Simulation summary

crystal, symmetry, system, theory, calculated bandgap energy [eV], lab value
Ti2AgCu, P4mm, -, GGA-PBEsol, 0.0, -
orthorhombic Ir-Pt-Al compound IrPtAl₂, "Cmme, #67", -, HSE12+SOC, 0.0, -
cubic aluminium nitride, "F-43m, #216", [110]–[001] shear strain: +2.25%, GW (G0W0 from r²SCAN), 4.9, "unstrained AlN (zincblende, F-43m): band gap 5.34 eV"
Hf2Mo, Cmcm, -, HSE12, 0.0, -
rhombohedral MgTiSe₃ (magnesium titanium selenide), "R-3, #148", with the lattice vectors of MgSiSe₃, GGA-PBEsol, 0.2, -
SrC2, C2/c, on the lattice of BaC2, rSCAN, 3.1, -
tetragonal ordered SrSe₀.₅Te₀.₅, "P4/mmm, #123", -, r²SCAN, 2.3, -
orthorhombic TiW₂C₂ (titanium tungsten carbide), "Immm, #71", with the lattice vectors of TiNb₂C₂, HSEsol+SOC, 0.0, -
hexagonal Zr-Ga compound ZrGa₂, "P6/mmm, #191", [0001]–[11-20] shear strain: +1.5%, HSE, 0.0, -
NaCuSe, Cmcm, at 4 GPa, r²SCAN+D3(BJ)-ATM, 1.6, -
cubic FePtRhGe (iron platinum rhodium germanide), "F-43m, #216", -, HISS, 0.0, -
AgCuSn4, P4/mmm, -, LDA (VWN), 0.0, -
orthorhombic AlB₄N₅, "Imm2, #44", under biaxial strain of +2% in the (001) plane, TASK, 4.3, -
rhombohedral ordered Ga₀.₅Al₀.₅N, "R3m, #160", +0.5% strain applied along the [11-20] axis, HSE, 4.0, -
tetragonal K₂CdSnS₄ (potassium cadmium tin sulfide), "I-4, #82", at a pressure of 2 GPa, r²SCAN+D3(BJ)-ATM, 2.3, K2CdSnS4 (monoclinic) at ambient pressure: band gap 2.2 eV
tetragonal ordered Cd₀.₂₅Hg₀.₇₅Te, "I-42m, #121", -, r²SCAN, 0.0, -
CaMoN2, P63/mmc, -, HSEsol, 0.5, -
CdTiSeO6, P312, -, GW (G0W0 from r²SCAN), 3.5, -
2H-SiC, P63mc, "+1.6% uniaxial strain along [1-100], other dimensions held", SCAN, 2.7, "unstrained SiC (2H, P63mc): band gap 3.3 eV (indirect)"
rhombohedral Ga₄TeSeS₂, "R3m, #160", -, r²SCAN+D3(BJ), 0.8, -
CdAlAsSe, R3m, -3% biaxial strain in the (0001) plane, HSE, 1.9, -
trigonal Zn₂MgO₃ (zinc magnesium oxide), "P-3m1, #164", -, PBE0, 4.4, "Zn2MgO3 (alloy, P63mc): band gap 3.99 eV (film, optical transmission)"
tetragonal Mg-Fe-Pt compound MgFePt₂, "P4/mmm, #123", under biaxial strain of +0.5% in the (001) plane, HSE, 0.0, -
orthorhombic Cs₂PdClBr₃, "Amm2, #38", -, HSE, 2.9, -